Calculated properties

Q: What does r²SCAN+D3(BJ) give for Na3Li5Se4 (space group P-43m)?
A: The volume is 20.6 Å³/atom.

Q: What does PBEsol give for InAlN2 (space group Cm) (under +1% of biaxial strain in the (10-10) plane (on the ordered crystal's own axes))?
A: The lattice constant a is 5.684 Å, the lattice constant b is 3.340 Å and the lattice constant c is 5.503 Å.

Q: What does SCAN give for CrGe$_2$SeS$_2$ (space group Immm, orthorhombic) (remark: doubtful: it includes the strain energy of another functional's geometry)?
A: The energy of formation is -0.37 eV/atom.

Task: estimate the r²SCAN result for a (1 1 0)-oriented zinc-blende HgSe surface (8.7 Å thick layer).
Answer: mean distance to the nearest neighbour 2.600 Å, distance between the film's outermost nuclei 7.019 Å and shortest distance between two atoms 2.598 Å

Task: estimate the RPBE result for the (110) surface of Co2ZnSn (space group P4/mmm) (4.3 Å film) (remark: doubtful: it includes the strain energy of another functional's geometry).
Answer: surface energy 0.90 J/m2

Task: estimate the RPBE result for As substituting for Se (As$_\text{Se}$) in chalcopyrite CuGaSe$_2$ (space group I$\bar{4}$2d, tetragonal) (6.25% As-doped, under +1.2% (001) epitaxial strain).
Answer: calculated widest gap near the Fermi level 0.428 eV and calculated gap between filled and empty levels 0.000 eV
As measured, undoped CuGaSe2 (I-42d) has a band gap of 1.6 eV.

Task: estimate the r²SCAN result for a neutral Nb-on-W antisite defect (Nb$_\text{W}$) in ordered Ta$_{0.5}$Nb$_{0.5}$W (space group P2/m, monoclinic) (supercell size: 32 atoms, reference: pure elements).
Answer: defect formation energy 0.14 eV

Task: estimate the rev-vdW-DF2 result for a 2D slab of GeSb$_2$SeTe$_3$ (space group Cm, monoclinic) (thickness 1 layer) (remark: doubtful).
Answer: ionization energy 4.92 eV

Q: What does PBE give for the (0001) surface of alpha-Zr (space group P63/mmc) (12.8 Å film)?
A: The surface energy is 1.58 J/m2.
When Zr (α (hcp), P63/mmc) is measured, the mean surface energy is 1.9 J/m².

Task: estimate the HSE06 result for the (110) surface of zinc-blende BP (space group F-43m) (9.6 Å film).
Answer: ionization energy 6.05 eV

Q: What does SevenNet-0 (machine-learned potential) give for a neutral native Pt interstitial (Pt$_\text{i}$) in CdPtF$_6$ (space group R$\bar{3}$, rhombohedral) (supercell size: 32 atoms, reference: pure elements)?
A: The defect formation energy is 2.27 eV.

Task: estimate the PBE result for a neutral Sc vacancy (site 2 of 3) in Sc5AlN6 (space group P2/m) (24-atom cell) (remark: doubtful: the moment doesn't fit the electron count, so bands are partly filled on this k-mesh).
Answer: net spin moment of the cell 1.457 μB and largest spin moment on one atom 0.531 μB

Q: What does PW91 give for GeBi$_2$Te$_4$ (space group R$\bar{3}$m, rhombohedral)?
A: The calculated band gap is 0.35 eV.
In the lab, it shows a band gap of 0.23 eV.

Task: estimate the SevenNet-l3i5 (machine-learned potential) result for a 2D slab of ordered SnPtSe$_{1.5}$S$_{2.5}$.
Answer: energy of formation -0.35 eV/atom

Task: estimate the r²SCAN result for GaAs.
Answer: lattice constant a 5.670 Å
When it is measured, a = 5.653 Å (cubic zinc blende, XRD peak at bulk reference position).

Q: What does optB88-vdW give for a sheet of WMoTe4 (space group Pm) (1 layer)?
A: The work function is 4.65 eV.

Q: What does r²SCAN give for a (11$\bar{2}$0)-oriented ordered Ga$_{0.5}$Al$_{0.5}$As surface (space group R3m, rhombohedral) (8.0 Å thick layer)?
A: The electron affinity is 4.04 eV.

Task: estimate the PBEsol result for Li$_2$S$_3$ (space group Cmc2$_1$, orthorhombic).
Answer: volume 18.2 Å³/atom

Task: estimate the RPBE+D3 result for ordered Cd$_{0.5}$Zn$_{0.5}$Cl$_2$ (space group C2/m, monoclinic).
Answer: mean electron mass 0.40 m_e

Task: estimate the PBE result for a (1 0 0)-oriented t-ZrO$_2$ surface (10.9 Å thick layer) (remark: doubtful: the cells may differ in a second way, such as a distortion that only some of them made, so their differences needn't come from the stated change).
Answer: calculated smallest direct gap 3.594 eV
Experiment gives ZrO2 (tetragonal, P42/nmc) a smallest direct gap of 5.87 eV (film, nanostructure, 5 nm layers in Al2O3 nanolaminate, Al2O3 absorption subtracted, optical transmission and reflection).

Task: estimate the r²SCAN result for a (11$\bar{2}$0)-oriented NbVCO surface (space group R3m, rhombohedral) (9.1 Å thick layer).
Answer: work function 3.68 eV

Q: What does PBE give for ordered Mg$_2$Ge$_{0.5}$Si$_{0.5}$O$_4$ (space group P3m1, trigonal)?
A: The lattice constant a is 6.050 Å and the lattice constant c is 4.911 Å.

Q: What does PBEsol give for a neutral Mg monovacancy (V$_\text{Mg}$) in ordered Mg$_{0.5}$Zn$_{0.5}$S$_{0.5}$Se$_{0.5}$ (space group P3m1, trigonal) (supercell of 36 atoms)?
A: The mean outward shift of the defect site's first shell of neighbours is -0.264 Å and the largest shift of a host atom is 0.342 Å.

Task: estimate the LDA result for Pb substituting for Bi (Pb$_\text{Bi}$) in BiRuO$_3$ (space group R3c, rhombohedral) (on 1 of 6 sublattice sites) (remark: doubtful: it includes the strain energy of another functional's geometry).
Answer: substitution energy -0.02 eV

Q: What does PBE give for a neutral As monovacancy (V$_\text{As}$) (site 6 of 7) in GaAl$_6$As$_7$ (space group Cm, monoclinic) (supercell of 42 atoms) (remark: doubtful: the moment doesn't fit the electron count, so bands are partly filled on this k-mesh)?
A: The calculated widest gap near the Fermi level is 0.495 eV and the calculated gap between filled and empty levels is 0.000 eV.

Task: estimate the HSE06@PBE result for ordered BaZr$_{0.5}$Hf$_{0.5}$O$_3$ (space group P4/mmm, tetragonal).
Answer: calculated band gap 5.15 eV

Task: estimate the PBE result for La$_3$NbO$_7$ (space group Cmcm, orthorhombic).
Answer: lattice constant a 11.19 Å, lattice constant b 7.626 Å, lattice constant c 7.824 Å, density 6.183 g/cm³, mean distance to the nearest neighbour 2.168 Å and mean distance from La to its 4 nearest neighbours 2.428 Å
As measured, La3NbO7 (Cmcm) has a = 11.176, b = 7.639, c = 7.761 Å (polycrystal, X-ray diffraction, on the paper's own axes).

Task: estimate the PBEsol result for a (1 0 0)-oriented ordered Ge$_{0.25}$Si$_{0.75}$ surface (space group C2, monoclinic) (H-passivated thin film, t = 13.5 Å) (remark: doubtful).
Answer: density of states within about 0.2 eV of the Fermi level 0.034 states/eV per atom

Q: What does PBEsol give for a (1 0 0)-oriented NbAsP surface (space group C2/m, monoclinic) (7.9 Å thick layer)?
A: The density of states within about 0.2 eV of the Fermi level is 0.419 states/eV per atom.

Q: What does PBE give for YNi$_2$Rh$_3$ (space group Cmmm, orthorhombic) (remark: doubtful: the cell and its end members may not have kept one structure)?
A: The energy of mixing from YNi5 and YRh5 in the P6/mmm structure is -6.640 meV/atom.

Task: estimate the PBEsol result for PtSi$_4$ (space group P4/nbm, tetragonal) (remark: doubtful: it includes the strain energy of another functional's geometry).
Answer: energy of formation -0.21 eV/atom

Task: estimate the PBE result for a 2D slab of CdFeBr$_4$.
Answer: lattice constant a 3.881 Å, lattice constant b 6.886 Å, mean distance to the nearest neighbour 2.677 Å, height between the outermost atoms 3.080 Å and mean distance from Fe to its 6 nearest neighbours 2.658 Å